- spinel Sc₂ZnO₄, Cu substituting for Zn (CuZn), 1 in every 4 substituted: optPBE-vdW computed width of the largest electronic gap close to EF 2.481 eV, computed E_LUMO − E_HOMO 0.000 eV
- Hf₂Zr₂SSe₇ [P3m1], As substituting for Se (AsSe) (site 2 of 7), 1 in every 28 substituted: HSE06+D3(BJ) computed width of the largest electronic gap close to EF 0.790 eV, computed E_LUMO − E_HOMO 0.000 eV
- Ge₅Si₇ [Pmm2]: DFT-HSE06 computed width of the largest electronic gap close to EF 0.984 eV, computed E_LUMO − E_HOMO 0.984 eV
- Pb₃SSe₂ [C2/c]: DFT-HSE06 computed width of the largest electronic gap close to EF 0.859 eV, computed E_LUMO − E_HOMO 0.859 eV
- KTlSe₂ [I4/mcm], In substituting for Tl (InTl), 1 in every 8 substituted: DFT-PBEsol computed width of the largest electronic gap close to EF 0.993 eV, computed E_LUMO − E_HOMO 0.993 eV
- Ag₂ZnSiO₄ [Pc], Au substituting for Zn (AuZn), 1 in every 4 substituted: MS0 (remark: doubtful) computed width of the largest electronic gap close to EF 0.317 eV
- CaMnCl₆, neutral vacancy on the Cl sublattice (VCl) in a sheet, 32-atom simulation cell: WC computed width of the largest electronic gap close to EF 0.681 eV, computed E_LUMO − E_HOMO 0.681 eV
- pyrite-type SiN₂, W substituting for Si (WSi), 1 in every 16 substituted: r²SCAN+D3(BJ)-ATM computed width of the largest electronic gap close to EF 2.206 eV, computed E_LUMO − E_HOMO 0.731 eV
- cubic cadmium peroxide, N substituting for O (NO), 1 in every 16 substituted: DFT-PBEsol computed width of the largest electronic gap close to EF 0.733 eV, computed E_LUMO − E_HOMO 0.000 eV
- RbAgZnS₂ [Cmme], neutral vacancy on the Zn sublattice (VZn), 40-atom simulation cell: M08-SO (remark: doubtful: a hybrid seldom loses a moment, so this one has probably kept a false state from its start) computed width of the largest electronic gap close to EF 3.005 eV, total magnetization of the cell 0.000 μB, highest spin moment of any atom 0.000 μB; vs measured: undoped RbAgZnS2 (alloy, I4/mmm): band gap 2.05 eV (UV-vis diffuse reflectance)
- Ga₂GeS [I4̄2d]: BEEF-vdW computed width of the largest electronic gap close to EF 0.255 eV, computed E_LUMO − E_HOMO 0.255 eV
- KRbU2O6 [Fm-3m]: HSEsol (remark: doubtful) computed width of the largest electronic gap close to EF 3.283 eV
- silver potassium carbonate (KAgCO₃) [Pcca]: DFT-r2SCAN computed width of the largest electronic gap close to EF 2.682 eV, computed E_LUMO − E_HOMO 2.682 eV
- wolframite-type scandium orthotantalate, Ni substituting for Ta (NiTa), 1 in every 4 substituted: DFT-HSE06 (remark: doubtful: the cell isn't fully relaxed) computed width of the largest electronic gap close to EF 2.264 eV, computed E_LUMO − E_HOMO 0.385 eV, total magnetization of the cell 1 μB, highest spin moment of any atom 0.429 μB
- Sc₂AlNbO₇ [Cm], neutral Nb on the Sc site (NbSc), 33-atom simulation cell: GW (G₀W₀@r²SCAN) computed width of the largest electronic gap close to EF 3.864 eV, computed E_LUMO − E_HOMO 2.068 eV
- CdZn₆O₇ [C2], N substituting for O (NO) (site 1 of 4), 14.3% N substitution: HISS computed width of the largest electronic gap close to EF 2.190 eV, computed E_LUMO − E_HOMO 2.190 eV, total magnetization of the cell 1 μB, highest spin moment of any atom 0.654 μB